First-principles data

* CsLiTeI6 (P312): r2SCAN+rVV10 cell volume per atom 47 Å^3/atom
* C11H17NO6 (P21): r2SCAN+rVV10 cell volume per atom 8 Å^3/atom
* Na3Mn3GeO8 (C2/m): r2SCAN+U cell volume per atom 11 Å^3/atom
* Ba2PtAs3 (Fmmm): r2SCAN+rVV10 cell volume per atom 27 Å^3/atom
* Mn2Ni2GeSi (Pmc21): r2SCAN cell volume per atom 13 Å^3/atom
* CsMn5S8 (P1): r2SCAN cell volume per atom 20 Å^3/atom
* FeNi12Zn3 (P4/mmm): r2SCAN cell volume per atom 11 Å^3/atom
* Y2Ni3Ge4 (Cmce): r2SCAN cell volume per atom 16 Å^3/atom
* Sr2Ca6IrPt (Fm-3m): r2SCAN cell volume per atom 37 Å^3/atom
* ordered TeBr0.5Cl0.5 (C2/m): r2SCAN+rVV10 cell volume per atom 32 Å^3/atom
* NbSn3 (Imm2): r2SCAN cell volume per atom 23 Å^3/atom
* beta-copper tetraborate: r2SCAN cell volume per atom 7 Å^3/atom
* HfZrIrPd (F-43m): r2SCAN cell volume per atom 18 Å^3/atom
* LaSbP2 (Cm): r2SCAN cell volume per atom 25 Å^3/atom
* WRh2Ir (Cmcm): r2SCAN cell volume per atom 14 Å^3/atom
* Mg2Zn15Al2 (R-3m): r2SCAN cell volume per atom 15 Å^3/atom
* K6ZnP5 (Pmmn): r2SCAN+rVV10 cell volume per atom 29 Å^3/atom
* Sc4RhPd2Ga (R-3m): r2SCAN cell volume per atom 18 Å^3/atom
* YTiMnSi2 (I-4m2): r2SCAN cell volume per atom 17 Å^3/atom
* KLiY2O4 (Cmcm): r2SCAN cell volume per atom 14 Å^3/atom
* Sc4Ir7Si6 (Im-3m): r2SCAN cell volume per atom 15 Å^3/atom
* TiRhPdGa (I-4m2): r2SCAN cell volume per atom 14 Å^3/atom
* La6Ga2Bi (Immm): r2SCAN cell volume per atom 33 Å^3/atom
* Rh3Si2 (P-3m1): r2SCAN cell volume per atom 14 Å^3/atom
* ReTc2N (P-6m2): r2SCAN cell volume per atom 12 Å^3/atom
* BaAgGa (P213): r2SCAN cell volume per atom 29 Å^3/atom
* Cs2Th2S5 (Cmce): r2SCAN+rVV10 cell volume per atom 29 Å^3/atom
* CaPtTeO6 (P-31c): r2SCAN cell volume per atom 13 Å^3/atom
* La2Au3InGe4 (P-4m2): r2SCAN cell volume per atom 22 Å^3/atom
* BaFe2Cl8 (C2/c): r2SCAN+U+rVV10 cell volume per atom 30 Å^3/atom
* potassium orthosilicate (K4SiO4) (P21/c): r2SCAN cell volume per atom 17 Å^3/atom; vs lab value: volume 17.59 Å³/atom (diffraction)
* BaZn2F7 (P21/c): r2SCAN cell volume per atom 13 Å^3/atom